Computed values

Li2SiTeO6 in R3 by r2SCAN => computed width of the largest electronic gap close to EF 4.385 eV, computed E_gap (HOMO-LUMO) 4.385 eV
CuHgF5 in P-1 by HISS (remark: doubtful) => computed width of the largest electronic gap close to EF 2.902 eV
Zr3HfS3Se5 in Cm, Y substitutional on Zr (Y_{Zr}) (next to 2 S and 4 Se), 1 in 6 by r²SCAN+D3(BJ) => computed width of the largest electronic gap close to EF 0.658 eV, computed E_gap (HOMO-LUMO) 0.000 eV
ScNa2KI6 in R3, neutral I monovacancy (V_{I}) (site 1 of 2), 30-atom cell by HISS (remark: doubtful: the run may have ended in a false, metastable or unconverged electronic or spin state) => computed width of the largest electronic gap close to EF 2.938 eV, computed E_gap (HOMO-LUMO) 0.000 eV, largest local magnetic moment (spin contribution) 0.582 μ_B
orpiment (As2S3), Sb substitutional on As (Sb_{As}) (site 2 of 2), 1 in 16 by r²SCAN+D3(BJ) => computed width of the largest electronic gap close to EF 2.068 eV, computed E_gap (HOMO-LUMO) 2.068 eV; vs lab value: undoped As2S3 (monoclinic, P21/c): band gap = 2.5 eV
Sn3HfS4Se4 in P3m1, neutral Se monovacancy (V_{Se}) (site 1 of 4), 36-atom cell by HSE06+D3(BJ) => computed width of the largest electronic gap close to EF 0.943 eV, computed E_gap (HOMO-LUMO) 0.943 eV
HfBaS3 in Cmmm, vanadium substitutional on Hf, 1 in 6 by PBE0 => computed width of the largest electronic gap close to EF 1.706 eV, computed E_gap (HOMO-LUMO) 1.706 eV, total magnetic moment per cell 1 μ_B, largest local magnetic moment (spin contribution) 1.050 μ_B
CaZnTeO5 in C2/c by HSE06 => computed width of the largest electronic gap close to EF 3.869 eV, computed E_gap (HOMO-LUMO) 3.869 eV
delafossite CuGaO2 in R-3m by DD-PBE0 => computed width of the largest electronic gap close to EF 2.569 eV, computed E_gap (HOMO-LUMO) 2.569 eV; vs lab value: band gap = 2.55 eV (powder, optical absorption)
calcite CaCO3 in R-3c, B substituting for C, 1 in 8 by HSE06 => computed width of the largest electronic gap close to EF 5.565 eV, computed E_gap (HOMO-LUMO) 1.516 eV, total magnetic moment per cell 1 μ_B, largest local magnetic moment (spin contribution) 0.249 μ_B
CuBiSeTe, neutral Se-on-Cu antisite in a sheet, 32-atom cell by HSE06 (remark: doubtful: the moment doesn't fit the electron count, so bands are partly filled on this k-mesh) => computed width of the largest electronic gap close to EF 0.245 eV, computed E_gap (HOMO-LUMO) 0.000 eV, total magnetic moment per cell 0.500 μ_B, largest local magnetic moment (spin contribution) 0.069 μ_B
Cu3TeS3F in R3m, neutral S monovacancy (V_{S}), 32-atom cell by HSE06 => computed width of the largest electronic gap close to EF 1.009 eV, computed E_gap (HOMO-LUMO) 1.009 eV
SnGe3Si2N8 in R-3m, Ga substitutional on Si (Ga_{Si}), 1 in 4 by HSE06 => computed width of the largest electronic gap close to EF 2.482 eV, computed E_gap (HOMO-LUMO) 0.000 eV, total magnetic moment per cell 1 μ_B, largest local magnetic moment (spin contribution) 0.110 μ_B
Zr2CuNaF11 in P-1 by AK13 => computed width of the largest electronic gap close to EF 3.024 eV, computed E_gap (HOMO-LUMO) 1.364 eV
Pb6SSe2Te3 in P3m1, neutral Se-on-Te antisite (Se_{Te}) (site 1 of 3), 36-atom cell by PBEsol => computed width of the largest electronic gap close to EF 0.364 eV, computed E_gap (HOMO-LUMO) 0.364 eV
SnZnLi2S4 in Pc, Na substitutional on Li (Na_{Li}) (site 1 of 2), 1 in 8 by HSE06 => computed width of the largest electronic gap close to EF 3.404 eV, computed E_gap (HOMO-LUMO) 3.404 eV; vs lab value: undoped SnZnLi2S4 (Pc): band gap = 2.87 eV (powder, diffuse reflectance)
TlCaSbCl6 in P312, neutral Kr interstitial defect (Kr_{i}), 27-atom cell by HSE06 => computed width of the largest electronic gap close to EF 3.990 eV, computed E_gap (HOMO-LUMO) 3.990 eV
HgCd6Te7 in R3m by HSE06 => computed width of the largest electronic gap close to EF 1.048 eV, computed E_gap (HOMO-LUMO) 1.048 eV
LiCs2PO4 in Cmc21, Pt substitutional on Li (Pt_{Li}), 1 in 4 by mTASK => computed width of the largest electronic gap close to EF 4.751 eV, computed E_gap (HOMO-LUMO) 1.168 eV
Cd4S3Se in P-4m2, neutral Se monovacancy (V_{Se}), 32-atom cell by GW (G0W0@r²SCAN) => computed width of the largest electronic gap close to EF 2.110 eV, computed E_gap (HOMO-LUMO) 2.110 eV
HgZn7SeTe7 in Pm, neutral Zn vacancy (site 7 of 7), 32-atom cell by PBEsol => computed width of the largest electronic gap close to EF 0.581 eV, computed E_gap (HOMO-LUMO) 0.000 eV
ZrSnBr6 in R-3, S substitutional on Br (S_{Br}), 1 in 24 by r²SCAN+D3(BJ) => computed width of the largest electronic gap close to EF 1.181 eV, computed E_gap (HOMO-LUMO) 0.000 eV
TiSiO4 in P-421m by HSE06 => computed width of the largest electronic gap close to EF 3.399 eV, computed E_gap (HOMO-LUMO) 3.399 eV
PdGeS2Se in C2/m, Br substitutional on S (Br_{S}) (2-fold site), 1 in 12 by HSE06 => computed width of the largest electronic gap close to EF 1.976 eV, computed E_gap (HOMO-LUMO) 0.000 eV
γ-MoCuO4, N substitutional on O (N_{O}) (site 6 of 12), 1 in 24 by evGW0@r²SCAN (remark: doubtful) => computed width of the largest electronic gap close to EF 1.385 eV
BaLaAuTe3 in Cmcm, neutral Au vacancy, 36-atom cell by HSE06 => computed width of the largest electronic gap close to EF 1.421 eV, computed E_gap (HOMO-LUMO) 0.000 eV
Al4NP2As in Pmm2, Ge substituting for Al (site 2 of 4), 1 in 16 by rVV10 => computed width of the largest electronic gap close to EF 0.650 eV, computed E_gap (HOMO-LUMO) 0.000 eV
Li2BF5 in I41/amd, neutral B monovacancy (V_{B}), 32-atom cell by HSE06 (remark: doubtful: the cell, or its vacuum, may be too small for this result) => computed width of the largest electronic gap close to EF 6.810 eV, computed E_gap (HOMO-LUMO) 0.000 eV, total magnetic moment per cell 1 μ_B, largest local magnetic moment (spin contribution) 0.345 μ_B
PdRb2SSe in Cmc21, neutral Rb monovacancy (V_{Rb}) (9-fold site), 30-atom cell by HSE06 => computed width of the largest electronic gap close to EF 1.773 eV, computed E_gap (HOMO-LUMO) 0.000 eV, largest local magnetic moment (spin contribution) 0.170 μ_B
Sr2CrTaO6 in I4/m by HSE06 (remark: not the ground state) => computed width of the largest electronic gap close to EF 3.746 eV, computed E_gap (HOMO-LUMO) 3.746 eV, largest local magnetic moment (spin contribution) 2.561 μ_B
BaHOBr in Pnma, Te substituting for Br, 1 in 8 by r²SCAN0 => computed width of the largest electronic gap close to EF 2.809 eV, computed E_gap (HOMO-LUMO) 2.469 eV, total magnetic moment per cell 1 μ_B, largest local magnetic moment (spin contribution) 0.581 μ_B
HfGeO4 in I41/amd by r²SCAN+rVV10 => computed width of the largest electronic gap close to EF 5.058 eV, computed E_gap (HOMO-LUMO) 5.058 eV